DFT results

compound, space group, system, method, result, expt.
stannite CdCu₂S₄Sn, I4̄2m, "Co-on-Cu substitution, 1 in 8", r2SCAN, lattice constant a 5.591 Å; lattice constant c 10.90 Å; mean distance from the doped site to its 4 nearest neighbours 2.292 Å; change in volume per atom 0.527 %, -
GeIn₂NiO₆, R3, -, HSE06, lattice constant a 5.237 Å; lattice constant c 13.79 Å, -
CuSe₂Y, P3m1, -, r2SCAN, lattice constant a 4.081 Å; lattice constant c 6.409 Å, -
AgAl5, P4/mmm, "Cd substituting for Al (site 1 of 3), 1 in 20", r2SCAN, lattice constant a 2.888 Å; lattice constant c 11.86 Å; mean distance from the doped site to its 12 nearest neighbours 2.893 Å; change in volume per atom 1.859 %, -
GeMgN₂, I4̄2d, -, HSE06, lattice constant a 4.676 Å; lattice constant c 8.547 Å; density 4.441 g/cm³; mean distance to the nearest neighbour 1.919 Å; shortest distance between two atoms 1.864 Å, "GeMgN2 (Pna21): density 4.41 g/cm³ (X-ray density, X-ray powder diffraction)"
Bi₂Ru, Pnnm, -, r2SCAN, lattice constant a 6.219 Å; lattice constant b 6.959 Å; lattice constant c 3.336 Å; density 11.94 g/cm³; mean distance to the nearest neighbour 2.730 Å; mean distance from Bi to its 6 nearest neighbours 2.999 Å, -
Nb2Mn3Pd, P63/mmc, "Pt substituting for Pd, 1 in 6", r2SCAN, lattice constant a 4.767 Å; lattice constant c 8.327 Å; mean distance from the doped site to its 12 nearest neighbours 2.685 Å; change in volume per atom 0.095 %, -
MgLa2N2, I4/mmm, "Cd substituting for Mg, 1 in 5", r2SCAN, lattice constant a 3.749 Å; lattice constant c 13.90 Å; mean distance from the doped site to its 2 nearest neighbours 2.502 Å; change in volume per atom 0.169 %, -
TiIrPdCu, F-43m, "Ni substituting for Ir, 1 in 8", PBEsol, lattice constant a 6.020 Å; mean distance from the doped site to its 8 nearest neighbours 2.562 Å; change in volume per atom -0.704 %, -
ordered In₀.₄Ga₀.₄Al₀.₂N, Cm, -, r2SCAN, lattice constant a 10.91 Å; lattice constant b 3.288 Å; lattice constant c 8.115 Å, -
BHf₂Ru₆, Fm3̄m, -, r2SCAN, lattice constant a 8.000 Å, -
NSr, C2/m, -, r2SCAN, lattice constant a 13.58 Å; lattice constant b 3.768 Å; lattice constant c 6.730 Å, "a = 13.46, b = 3.81, c = 6.723 Å (diffraction, on the paper's own axes)"
Hg₂MgS₃, Imm2, "Ga-on-Hg substitution, 1 in 10", r2SCAN, lattice constant a 4.150 Å; lattice constant b 12.35 Å; lattice constant c 5.780 Å; mean distance from the doped site to its 4 nearest neighbours 2.313 Å; change in volume per atom -0.519 %, -
ordered Mg₀.₃₇₅Cd₀.₆₂₅Te, Pm, -, r2SCAN, lattice constant a 7.992 Å; lattice constant b 4.617 Å; lattice constant c 15.28 Å, -
Au2Ag7, P-62m, "Zn substituting for Ag (11-fold site), 1 in 21", r2SCAN, lattice constant a 7.973 Å; lattice constant c 2.841 Å; mean distance from the doped site to its 11 nearest neighbours 2.791 Å; change in volume per atom -0.750 %, -
SrAs, Immm, -, r2SCAN, lattice constant a 4.655 Å; lattice constant b 6.803 Å; lattice constant c 8.279 Å; density 4.118 g/cm³; mean distance to the nearest neighbour 2.821 Å; shortest distance between two atoms 2.491 Å, -
Sb₄Se₇Sn, P2₁/m, -, r²SCAN+rVV10, lattice constant a 11.60 Å; lattice constant b 4.021 Å; lattice constant c 14.80 Å, -
Pd₅Zr₃, P4/mmm, "Cd-on-Pd substitution (site 2 of 3), 1 in 20", r2SCAN, lattice constant a 3.469 Å; lattice constant c 11.78 Å; mean distance from the doped site to its 10 nearest neighbours 2.880 Å; change in volume per atom 0.894 %, -
AlO₆Sc₂Y, R3, "In-on-Al substitution, 1 in 4", r2SCAN, lattice constant a 5.347 Å; lattice constant c 14.26 Å; mean distance from the doped site to its 6 nearest neighbours 2.169 Å; change in volume per atom 2.390 %, -
CdLi₂O₄Si, Pmn2₁, "Sb-on-Si substitution, 1 in 4", r2SCAN, lattice constant a 6.614 Å; lattice constant b 5.415 Å; lattice constant c 5.133 Å; mean distance from the doped site to its 4 nearest neighbours 1.941 Å; change in volume per atom 5.105 %, -
F₂O₆P₂Zr, -, "Cl-on-F substitution in a sheet, 1 in 6", HSE06, lattice constant a 5.445 Å; height between the outermost atoms 6.744 Å; mean distance from the doped site to its nearest neighbour 1.992 Å; change in area per atom -0.027 %, -
Hg2Be3Se3Te2, Cm, -, r2SCAN, lattice constant a 13.43 Å; lattice constant b 4.007 Å; lattice constant c 10.02 Å; density 6.445 g/cm³; mean distance to the nearest neighbour 2.374 Å; β of the conventional cell 118.4 °, -
Ag₄Zn, C2/m, "Mg-on-Zn substitution, 1 in 7", r2SCAN, lattice constant a 4.874 Å; lattice constant b 14.69 Å; lattice constant c 2.916 Å; mean distance from the doped site to its 12 nearest neighbours 2.881 Å; change in volume per atom 0.696 %, -
Cl₆CsScTl₂, R3, -, PBEsol, lattice constant a 7.681 Å; lattice constant c 19.70 Å, -